Computed values

1. Sb₃Al₃N₂As₄ in P3m1: MACE-MPA-0 (machine-learned potential) (remark: without LO-TO splitting) top zone-centre optical mode 513 cm^-1
2. Sr₃CaN₂Cl₂ in R3̄m: r²SCAN (remark: without LO-TO splitting) top zone-centre optical mode 433 cm^-1
3. CdAlGaSe₃Te in P1, -1.5% biaxial strain in the (100) plane: r²SCAN (remark: without LO-TO splitting) top zone-centre optical mode 360 cm^-1
4. Hf₂NbRh₆Zn₃ in Immm: r²SCAN (remark: without LO-TO splitting) top zone-centre optical mode 223 cm^-1
5. MgCa₂F₆ in P3̄1m, +3% uniaxial strain along [0001]: r²SCAN (remark: without LO-TO splitting) top zone-centre optical mode 434 cm^-1
6. Na3LiSr2O4 in Cm: r²SCAN (remark: without LO-TO splitting) top zone-centre optical mode 476 cm^-1
7. delafossite ScCuO₂ in R3̄m, +0.5% biaxial strain in the (11-20) plane: MACE-MPA-0 (machine-learned potential) (remark: without LO-TO splitting) top zone-centre optical mode 639 cm^-1
8. V₆In₂N in Fm3̄m: GGA-PBEsol (remark: without LO-TO splitting) top zone-centre optical mode 557 cm^-1
9. VIr in Pmma, on the lattice of CrIr: GGA-PBEsol (remark: without LO-TO splitting) top zone-centre optical mode 297 cm^-1
10. magnesium fluorosilicate (MgSiF₆) in R3̄: SevenNet-0 (machine-learned potential) (remark: without LO-TO splitting) top zone-centre optical mode 695 cm^-1
11. Mg₂Zn₃Te₅ in R3m: GGA-PBEsol (remark: without LO-TO splitting) top zone-centre optical mode 288 cm^-1
12. scheelite strontium tungstate in I4₁/a, +1.5% uniaxial strain along [110], other dimensions held: GGA-PBEsol (remark: without LO-TO splitting) top zone-centre optical mode 911 cm^-1; vs expt.: unstrained SrWO4 (I41/a): highest zone-centre phonon 921 cm⁻¹ (room-temperature Raman scattering)
13. 1T-hafnium diselenide: PET-OMAD-S+D3(BJ) (machine-learned potential) (remark: without LO-TO splitting) top zone-centre optical mode 224 cm^-1
14. SrRu2Ga3 in P6/mmm: GGA-PBEsol (remark: without LO-TO splitting) top zone-centre optical mode 252 cm^-1
15. La₆Ti₃O₂ in I4/mmm: GGA-PBEsol (remark: without LO-TO splitting) top zone-centre optical mode 376 cm^-1
16. CsScO₂ in P6₃/mmc: r²SCAN (remark: without LO-TO splitting) top zone-centre optical mode 569 cm^-1
17. Ba4N2FCl in R-3m: PET-MAD-S 1.6 (machine-learned potential) (remark: without LO-TO splitting) top zone-centre optical mode 409 cm^-1
18. VNb₂C₂ in Immm: r²SCAN (remark: without LO-TO splitting) top zone-centre optical mode 686 cm^-1
19. Rb2LiZrOF5 in I4mm: GGA-PBEsol (remark: without LO-TO splitting) top zone-centre optical mode 732 cm^-1
20. NaYAs₂O₇ in C2: GGA-PBEsol (remark: without LO-TO splitting) top zone-centre optical mode 884 cm^-1
21. LaY₃O₆ in R3: GGA-PBEsol (remark: without LO-TO splitting) top zone-centre optical mode 580 cm^-1
22. GeSi₄C₅ in R3m: GGA-PBEsol (remark: without LO-TO splitting) top zone-centre optical mode 917 cm^-1
23. ZrTiV₂Si₂ in P4mm, on the lattice of ZrTiTa2Si2: r²SCAN (remark: without LO-TO splitting) top zone-centre optical mode 346 cm^-1
24. Rb₄KH₅ in R3̄m, -3% biaxial strain in the (0001) plane, other dimensions held: GGA-PBEsol (remark: without LO-TO splitting) top zone-centre optical mode 785 cm^-1
25. LaCuPdAu in Pmmm: GGA-PBEsol (remark: without LO-TO splitting) top zone-centre optical mode 148 cm^-1
26. SrCdOSe in P63mc, on the lattice of BaCdOSe: r²SCAN (remark: without LO-TO splitting) top zone-centre optical mode 494 cm^-1
27. Sr₃Bi₂Se₆ in R3̄m, -1.5% uniaxial strain along [1-100], other dimensions held: rVV10 (remark: without LO-TO splitting) top zone-centre optical mode 195 cm^-1
28. MnHfF₆ in Fm3̄m: r²SCAN (remark: without LO-TO splitting) top zone-centre optical mode 655 cm^-1
29. YPt₂Cu in P4/mmm, on the lattice of YPt2Pd: GGA-PBEsol (remark: without LO-TO splitting) top zone-centre optical mode 203 cm^-1
30. Cd2OTe in P3m1, at 1 GPa: HSE (remark: without LO-TO splitting) top zone-centre optical mode 428 cm^-1
31. trigonal barium disilicide, -0.75% biaxial strain in the (10-10) plane: SOGGA (remark: without LO-TO splitting) top zone-centre optical mode 439 cm^-1; vs expt.: BaSi2 (orthorhombic, Pnma): highest zone-centre phonon 486 cm⁻¹ (film, Raman microscopy)
32. TlPd₅As in P4/mmm, on the lattice of CdPd5As: HSE (remark: without LO-TO splitting) top zone-centre optical mode 240 cm^-1